Simulation summary

Task: estimate the DFT-r2SCAN result for the La-Ag-Al compound LaAgAl [Pnma].
Answer: cell volume per atom 23.8 Å³ per atom

Task: estimate the DFT-r2SCAN result for GdRuPH [P4/nmm].
Answer: cell volume per atom 14.6 Å³ per atom

Task: estimate the r2SCAN+U+rVV10 result for thallium iron trichloride (TlFeCl3) [Cmmm].
Answer: cell volume per atom 23.8 Å³ per atom

Task: estimate the DFT-r2SCAN result for Ag2PdCl6 (silver palladium chloride) [P-31m].
Answer: cell volume per atom 22.0 Å³ per atom

Q: What does DFT-PBE give for NiTa2O6 [Immm]?
A: The cell volume per atom is 12.2 Å³ per atom.
In the lab, NiTa2O6 (P42/mnm) shows a volume of 11.33 Å³/atom (diffraction).

Q: What does r2SCAN+U give for Na3CoO4 (sodium cobalt oxide) [Pmn21]?
A: The cell volume per atom is 14.5 Å³ per atom.

Task: estimate the r2SCAN+rVV10 result for Ba2I2O3 [P-3m1].
Answer: cell volume per atom 30.2 Å³ per atom

Task: estimate the DFT-PBE result for HfAl3C3 (hafnium aluminum carbide) [P63/mmc].
Answer: cell volume per atom 11.7 Å³ per atom

Task: estimate the DFT-PBE result for GdScSi2 (gadolinium scandium silicide) [Pmmn].
Answer: cell volume per atom 20.2 Å³ per atom

Q: What does DFT-HSE06 give for PbHfF6 [P-31c]?
A: The cell volume per atom is 19.4 Å³ per atom.

Q: What does r2SCAN+rVV10 give for Bi2Al5Se8Br5 [P3m1]?
A: The cell volume per atom is 28.1 Å³ per atom.

Q: What does r2SCAN+D4 give for (SeS7)2(I2) [C2/m]?
A: The cell volume per atom is 32.6 Å³ per atom.

Task: estimate the DFT-r2SCAN result for KRh2Te2 (potassium rhodium telluride) [I4/mmm] (no spin).
Answer: cell volume per atom 25.1 Å³ per atom

Task: estimate the DFT-PBE result for ScPdPtGa [F-43m].
Answer: cell volume per atom 16.4 Å³ per atom

Task: estimate the DFT-r2SCAN result for Y4Ni4Si7 (yttrium nickel silicide) [Cmcm].
Answer: cell volume per atom 16.5 Å³ per atom

Q: What does r2SCAN+U give for LiNiPtO4 (lithium nickel platinum oxide) [Imma]?
A: The cell volume per atom is 10.6 Å³ per atom.